Li2TiO3 (Imm2) by TM (remark: doubtful) -> directionally averaged hole effective mass (harmonic mean) 1.414 m₀
Mg2Si2GeO8 (C2) by r²SCAN -> atomic volume 9.4 Å³/atom
HgZn₃Se₂Te₂ (R3m, rhombohedral), uniaxial strain ε = +2% along [11̄00] by r²SCAN (remark: without LO-TO splitting) -> highest optical phonon frequency at Γ 219 cm-1
GaAl₂N₃ (I4̄m2, tetragonal) by B3LYP -> calculated band gap 5.10 eV; vs lab value: GaAl2N3 (alloy, P63mc): band gap 4.87 eV (film, optical transmittance and reflectance)
Ti4Ni4In2BiSb (I-4), -1.5% biaxial strain in the (001) plane by GW (G₀W₀@r2SCAN) -> calculated direct gap E_g,dir 0.781 eV
ZrHf₂B₆ (P6/mmm, hexagonal) by PET-OMat-S (machine-learned potential) -> C44 253.9 GPa, ν_VRH 0.129, longitudinal sound velocity v_l (polycrystalline) 7.625 km/s, polycrystalline shear wave velocity 4.977 km/s, elastic-constant Debye temperature T_D 752.2 K
Sr₂CuGa₃ (P6̄m2, hexagonal) by GGA-PBEsol -> atomic volume 23.9 Å³/atom
ScZrRuCo (F4̄3m, cubic), keeping the ScZrRuIr lattice by LDA (remark: without LO-TO splitting) -> highest optical phonon frequency at Γ 241 cm-1